Simulation summary

Formula  Symmetry  System  Method  Remark  Result  observed
In₂GaAlP₄  P-4m2  -0.5% equibiaxial strain in (001)  DFT-r2SCAN  -  calculated min. direct gap 1.774 eV  -
Ba2Si  Fm-3m  +1.5% biaxial strain in the (001) plane  CHGNet 0.3.0+D3(BJ) (machine-learned potential)  -  ΔE vs. the undeformed cell 2.583 meV per atom; average of the two in-plane principal stresses (tension taken as positive) 0.703 GPa  -
PbZnSSe  R3m  -  vdW-DF-cx  -  softest optical mode frequency at q = 0 (negative if unstable) 59.40 1/cm  -
Ni₃Pd  Fm-3m  pressurized to 4 GPa  MACE-MPA-0 (machine-learned potential)  without LO-TO splitting  ω_max(Γ) 233 1/cm  -
zinc-blende AlN  -  -  r2SCAN+rVV10  doubtful: it includes the strain energy of another functional's geometry  relative energy vs. the wurtzite polymorph 23.61 meV per atom  -
GeSi3  P-4m2  +3.6% biaxial strain in the (100) plane  Tersoff (force field)  -  cell volume per atom 21.7 Å3/atom  -
Re3Ru5  Pmm2  -  DFT-PBEsol  -  mean density of states in a window of roughly ±0.2 eV centred on E_F 0.747 states/eV per atom  -
spinel CdGa2O4  Fd-3m  +1% uniaxial strain along [110]  HSE06@PBE  -  calculated min. direct gap 3.028 eV  unstrained CdGa2O4 (Fd-3m): band gap = 3.5 eV (powder, diffuse reflectance)
Ga₂NP  P-6m2  -  PBE+D3(BJ)  -  E_f 0.43 eV atom⁻¹  -
MgZnO2  P3m1  -  DFT-PBEsol  -  calculated min. direct gap 1.538 eV  MgZnO2 (alloy, P63mc): band gap = 4.5 eV (film)
CsCdF₂I  Pmmm  +1% equibiaxial strain in (001)  PBE0@PBE  -  calculated min. direct gap 3.988 eV  -
Al₄Se₃S  P3m1  ε_[11-20] = -1%, uniaxial  PBE+D3(BJ)  -  lattice constant a 3.682 Å; c-axis lattice parameter 16.19 Å; ρ_calc 3.313 g/cm^3; avg. NN distance r_NN 2.412 Å; shortest Se–neighbor distance in the first coordination shell 2.434 Å; longest Se bond length in the first coordination shell 2.440 Å  -
MoRu  P-6m2  -  vdW-DF-cx  -  mean density of states in a window of roughly ±0.2 eV centred on E_F 0.904 states/eV per atom; Fermi-surface average of v_F 5.085 10⁵ m/s; total-energy difference E − E_P-3m1 -57.93 meV per atom  -
TiWGe₂Si₂  C2  -  MACE-MPA-0 (machine-learned potential)  -  G_Hill 116.3 GPa; Hill-averaged Young's modulus 285.6 GPa; ν (Hill average) 0.228; polycrystalline longitudinal elastic wave velocity v_l 6.337 km s⁻¹; transverse sound velocity v_t of the polycrystalline aggregate 3.763 km s⁻¹; Debye temperature from elastic constants 507.7 K  -
CoAuNi₂Si₄  Pm  -3% equibiaxial strain in (001)  DFT-PBEsol  -  lattice constant a 5.080 Å; b-axis length 3.335 Å; c-axis lattice parameter 5.884 Å; ρ_calc 8.091 g/cm^3; avg. NN distance r_NN 2.280 Å; shortest Au–neighbor distance in the first coordination shell 2.382 Å  -
In₂BiSbSe₃Te₃  -  freestanding sheet, in the BiAs₂SbSe₃Te₃ lattice  DFT-PBEsol  -  avg. NN distance r_NN 2.815 Å; distance between the outermost atomic planes 7.289 Å; mean first-shell distance ⟨R⟩ for the In site 2.863 Å  -
SnGeO₄  Pnc2  -1.5% equibiaxial strain in (001)  PBE0@PBE  -  calculated bandgap 4.15 eV  -
InGaSbBi  R3m  (10-10) biaxial strain, ε_∥ = +3%, ε_⊥ = 0  DFT-PBEsol  -  calculated bandgap 0.00 eV  -
CoCu2Al3  Fmm2  at 2.5 GPa  PW91  -  mean density of states in a window of roughly ±0.2 eV centred on E_F 0.479 states/eV per atom  -
HfSnO₄  P2₁/c  ε_[001] = +3%, uniaxial  DFT-PBEsol  -  cell volume per atom 12.4 Å3/atom  -
AgCuBi₂  Immm  -  SCAN  -  mean density of states in a window of roughly ±0.2 eV centred on E_F 0.398 states/eV per atom; Fermi-surface average of v_F 8.540 10⁵ m/s  -
Pb3HfZr2O9  P3m1  -  HSE06@PBE  -  calculated min. direct gap 4.097 eV  -
MnZnO₂  Pmc2₁  -1% equibiaxial strain in (001)  optB88-vdW  -  net spin moment 1.25 μB per atom  -
Mo₄Se₄TeS₃  Cm  ε_[100] = +3%, uniaxial  r2SCAN+D3(BJ)-ATM  -  harmonic mean of the directional hole effective masses 1.081 m0  -
2H-YCuO2  P63/mmc  -  DFT (LDA)  doubtful  harmonic mean of the directional hole effective masses 1.995 m0  -
tetragonal TiH₂  -  (001) biaxial strain, ε_∥ = +1.6%, ε_⊥ = 0  vdW-DF2  without LO-TO splitting  ω_max(Γ) 1302 1/cm  -
Sn₃SiO₈  Immm  -  RPBE  -  m_e* 0.23 m0  -
Gd₃Au₃Ga₈  Immm  -  PBE+U  -  largest single-site spin moment (m_max) 6.940 Bohr magnetons  -
CdHgTe₂  P3m1  +1% [11-20] uniaxial strain, lateral dimensions fixed  DFT-PBE  -  softest optical mode frequency at q = 0 (negative if unstable) 20.87 1/cm  -
CoNiSi₄  P4/mmm  pressurized to 6 GPa  DFT-PBE  -  mean density of states in a window of roughly ±0.2 eV centred on E_F 0.183 states/eV per atom  -
HfNiSi₄  P2/c  pressurized to 3 GPa  DFT-PBEsol  -  longest Ni bond length in the first coordination shell 2.423 Å; relative volume change -2.853 %  -
Cd₃ZnS₃Se  Ima2  -  PET-OMat-S (machine-learned potential)  -  cell volume per atom 25.4 Å3/atom  -